tetragonal perovskite NbO₃Sr (space group I4/mcm, tetragonal)
functional: DFT-PBEsol
density of states within about 0.4 eV of the Fermi energy: 0.256 states/eV per atom

CrPb₄ (space group Im-3m, cubic)
functional: MACE-MPA-0 (machine-learned potential)
remark: not the ground state; without LO-TO splitting
highest optical phonon frequency at Γ: 150 cm^-1

ordered Sc₀.₅Ga₀.₅N (space group Cmmm, orthorhombic)
functional: DFT (r2SCAN)
theoretical lowest direct bandgap: 1.394 eV

Cu₂O₂Sr (space group I4₁/amd, tetragonal), uniaxial strain ε = -1.6% along [110]
functional: CHGNet 0.3.0 (machine-learned potential)
E_strained − E_unstrained: 0.667 meV atom⁻¹
uniaxial stress (+ tensile, − compressive): -0.849 GPa

Cu₃In₂Ni (space group P-3m1, trigonal), +2.4% (10-10) biaxial strain
functional: DFT (r2SCAN)
remark: without LO-TO splitting
highest optical phonon frequency at Γ: 196 cm^-1

RhSnTa (space group F-43m, cubic), +4.5% (001) biaxial strain
functional: N12
mean atomic volume: 20.0 Å³/atom

ordered Mg₀.₅Zn₀.₅Se₀.₇₅Te₀.₂₅ (space group C2, monoclinic), in the unit cell of Cd₂Zn₂Se₃Te
functional: PBE0
theoretical lowest direct bandgap: 3.211 eV

In2S2Te (space group I41md)
functional: PET-MAD-S 1.6 (machine-learned potential)
mean atomic volume: 31.8 Å³/atom

Li₂Ti (space group P6/mmm, hexagonal)
functional: MACE-MPA-0 (machine-learned potential)
G_VRH: 14.74 GPa
modulus of elasticity (Hill average): 37.76 GPa
C11: 61.01 GPa
C12: 24.25 GPa
C13: 5.55 GPa
C33: 66.18 GPa

Si₂Sr (space group P6₃/mmc, hexagonal)
functional: AM05
density of states within about 0.4 eV of the Fermi energy: 0.303 states/eV per atom

ordered Cs₀.₅Li₀.₅GaS₂ (space group I-4, tetragonal)
functional: DFT (r2SCAN)
frequency of the lowest Γ-point optical mode (negative values denote imaginary frequencies): -53.64 cm^-1
one-third of the trace of the high-frequency dielectric tensor: 4.526
direction-averaged n(0): 2.127
double refraction (ne − no): -0.051

NbMo2Ru (space group Ama2)
functional: DFT-PBEsol
remark: without LO-TO splitting
highest optical phonon frequency at Γ: 314 cm^-1

MgSSe₂Zn₂ (space group I-4m2, tetragonal)
functional: PET-OMAD-S (machine-learned potential)
formation energy from the elements: -0.88 eV/atom

NY₂ (space group R-3m, rhombohedral)
functional: hybrid DFT (HSE06)
density of states within about 0.2 eV of the Fermi energy: 0.657 states/eV per atom

CdHg₃Te₆Zn₂ (space group P3m1, trigonal)
functional: DFT (r2SCAN)
remark: without LO-TO splitting
highest optical phonon frequency at Γ: 186 cm^-1

ordered Rb₀.₅Cs₀.₅IO₃ (space group Pm, monoclinic)
functional: hybrid DFT (HSE06)
mean atomic volume: 20.1 Å³/atom

Ga₂InP₃ (space group I-4m2, tetragonal), at 8 GPa
functional: DFT (r2SCAN)
frequency of the lowest Γ-point optical mode (negative values denote imaginary frequencies): 68.67 cm^-1
average κL at 300 K: 49.19 W/m·K
phonon thermal conductivity κph in the plane normal to c at 300 K: 56.32 W/m·K
isotropic average of the lattice thermal conductivity tensor at 300 K in the absence of isotopic disorder: 51.55 W/m·K

NbCuB (space group P-62m)
functional: HISS
density of states within about 0.2 eV of the Fermi energy: 0.321 states/eV per atom

ordered Na₂S₀.₅Se₀.₅ (space group P4/mmm, tetragonal)
functional: mBEEF
formation energy from the elements: -1.25 eV/atom

Na2LaBiSeS3 (space group Pm)
functional: DFT-PBEsol
mean atomic volume: 24.9 Å³/atom

Ge₆SSe₄Te (space group P3m1, trigonal)
functional: PET-OMat-S (machine-learned potential)
G_VRH: 19.32 GPa
modulus of elasticity (Hill average): 48.62 GPa
C11: 78.15 GPa
C12: 23.87 GPa
C13: 24.68 GPa
C33: 31.28 GPa

MgZn3STe3 (space group R3m)
functional: DFT (r2SCAN)
frequency of the lowest Γ-point optical mode (negative values denote imaginary frequencies): 59.65 cm^-1
one-third of the trace of the high-frequency dielectric tensor: 6.629
direction-averaged n(0): 2.575

Pb2CdSnSe4 (space group R3m)
functional: PBE0+SOC
mean atomic volume: 27.1 Å³/atom

La2PtPb3 (space group Imm2)
functional: PET-OMAD-S (machine-learned potential)
bulk elastic modulus: 47 GPa

CoFe₂Ir₆Zr₃ (space group C2/m, monoclinic)
functional: BEEF-vdW
theoretical VBM–CBM gap: 0.00 eV

ClI₅SnZr (space group P1, triclinic)
functional: DFT (r2SCAN)
conduction-band effective mass: 0.50 m₀

ordered FrRb₁.₅K₀.₅H₃ (space group Cm, monoclinic)
functional: hybrid DFT (HSE06)
remark: doubtful: it includes the strain energy of another functional's geometry
FrK₂H₃–FrRb₂H₃ mixing energy (P-3m1 endmembers as reference): 1.616 meV atom⁻¹

2H-S₂W, uniaxial strain ε = +0.75% along [11-20]
functional: rev-vdW-DF2
remark: without LO-TO splitting
highest optical phonon frequency at Γ: 429 cm^-1
lab value: unstrained S2W (P63/mmc): highest zone-centre phonon = 438.3 cm⁻¹ (powder, 300 K, infrared reflectance)

ordered Sn₀.₂₅Ge₀.₇₅O₂ (space group Cmmm, orthorhombic)
functional: DFT (LDA)
formation energy from the elements: -2.01 eV/atom

Ca₃O₄V (space group P2/c, monoclinic)
functional: DFT-PBEsol
mean atomic volume: 12.2 Å³/atom

AsBa₄ITe₂ (space group I4/mmm, tetragonal), in the unit cell of Ba₄SbTe₂I
functional: PBE0+SOC
theoretical lowest direct bandgap: 2.126 eV

Ag₃RbTe₂ (space group P-3m1, trigonal), under biaxial strain of +1.6% in the (0001) plane, other dimensions fixed
functional: DFT-PBEsol
frequency of the lowest Γ-point optical mode (negative values denote imaginary frequencies): 41.23 cm^-1
one-third of the trace of the high-frequency dielectric tensor: 5.776
direction-averaged n(0): 2.403
double refraction (ne − no): -0.178